First-principles data

Calculations on scheelite-type VYO4 (space group I41/a) (-2.4% biaxial strain parallel to (100)) with HSE06 yield a calculated energy gap of 4.37 eV. When unstrained VYO4 (I41/amd) is measured, the band gap is 3.8 eV.
Calculations on PbSrK2I6 (space group Fm-3m) (lattice parameters set to K2CaPbI6 values) with DD-r²SCANH yield a calculated lowest direct band-gap energy E_dir of 4.921 eV.
Calculations on Nb2WS6 (space group P-6m2) (at a pressure of 1.5 GPa) with rev-vdW-DF2 yield a volume of 18.6 A^3/atom.
With HSE06, we obtain for CuCa (space group P63/mmc) (lattice parameters set to SrCu values) a DOS within ~0.2 eV of EF of 0.486 states/eV per atom.
With r2SCAN, we obtain for Bi3LiO8 (space group C2/m) a volume of 13.9 A^3/atom.
Calculations on HfGe (space group P63/mmc) with r2SCAN yield a density ρ of 10.09 g/cm^3, a mean distance to the closest neighbouring atom of 2.746 Å, an a-axis lattice constant of 3.803 Å, a length of lattice vector c of 6.596 Å and a ⟨dNN⟩ (Hf site, 6-fold coordination) of 2.746 Å.
Calculations on Ru2PtPdNi4 (space group Pmm2) with LDA yield a DOS within ~0.2 eV of EF of 1.742 states/eV per atom.
Calculations on C2H4O2SSe (space group Pc) with SevenNet-0+D3(BJ) (machine-learned potential) yield a volume of 12.0 A^3/atom. As measured, it has a volume of 11.87 Å³/atom (173 K, diffraction).
With r²SCAN+D3(BJ), we obtain for SO3 (space group P21/c) a volume of 12.6 A^3/atom. Experiment gives it a volume of 13.78 Å³/atom (diffraction).
Calculations on Si4Ge3Sn (space group Pmm2) with r2SCAN yield a volume of 22.7 A^3/atom.
Calculations on LiSbSe2 (space group R-3m) (lattice parameters set to InSbSe2 values) with PBEsol (remark: doubtful) yield a directional harmonic mean hole mass ⟨1/mh*⟩⁻¹ of 0.429 m_e.
Calculations on NbTaLa2O8 (space group C2) with vdW-DF-C09 (remark: doubtful) yield an electron effective mass of 2.98 m_e.